Computed values

SrCaSb4 in P-1, +1% biaxial strain in the (001) plane / r2SCAN+rVV10 (remark: doubtful) / density of states N(E) averaged over approximately E_F ± 0.4 eV 0.245 states/eV per atom
Zr2HgI2Br2 in C2/m / PET-OMAD-S (machine-learned potential) (remark: without LO-TO splitting) / ω_max(Γ) 229 cm^-1
YAgGa2Al in I-4m2 / r2SCAN / enthalpy of formation -0.51 eV/atom
high-pressure clinoenstatite (MgSiO₃), at 8 GPa / rigid-ion Morse (force field) / volume 9.8 Å^3/atom [observed: MgSiO3 (Pbca) at ambient pressure: volume 10.41 Å³/atom (diffraction)]
SrHfO₃ in R-3c / WC / volume 13.5 Å^3/atom
MgZnTe₂ in P-4m2, +1.5% biaxial strain in the (100) plane / LDA / volume 29.9 Å^3/atom
CdHgS2 in I-42d / r2SCAN / D_calc 6.091 g cm⁻³ / average distance from each atom to its closest neighbor 2.550 angstrom / a 5.897 angstrom / unit-cell edge length c 11.82 angstrom / average nearest-neighbor distance at the 4-coordinate S site 2.556 angstrom
InSn₂Te₃ in P-3m1 / mBEEF / volume 31.0 Å^3/atom
PbLa2SnO6 in R3 / PBEsol / elastic constant C13 75.43 GPa / elastic constant C33 79.93 GPa / elastic constant C44 39.40 GPa / VRH Poisson's ratio 0.340 / aggregate compressional wave velocity V_P 4.432 km/s / polycrystalline shear wave velocity 2.181 km/s
SrHfCuAs₂ in I-4m2 / PET-OMat-S (machine-learned potential) / lowest zone-centre optic mode frequency (negative when imaginary) 72.04 cm^-1
Ge₃Si₃C₂ in Pmm2, at 4.5 GPa / SevenNet-0 (machine-learned potential) (remark: doubtful: it relaxed to a cell whose proportions differ from the given one's by over 8%) / lowest zone-centre optic mode frequency (negative when imaginary) 82.79 cm^-1
Mg₃BN₃ in P4/mmm, +2.4% uniaxial strain along [001] / PBEsol (remark: without LO-TO splitting) / ω_max(Γ) 1721 cm^-1
LaAuSi in Pmmm / PET-MAD-S 1.6 (machine-learned potential) / K_0 83 GPa
TaTi2S5Se in P3m1 / rVV10 / volume 20.2 Å^3/atom
Y₄In₂O in I4/mmm / HSE12 (remark: doubtful: the average over energy may be far from the value at the Fermi level itself, and can even change the other way) / density of states N(E) averaged over approximately E_F ± 0.2 eV 0.128 states/eV per atom
Cr₇Ir in I4/mmm / mBEEF (remark: doubtful) / volume 13.0 Å^3/atom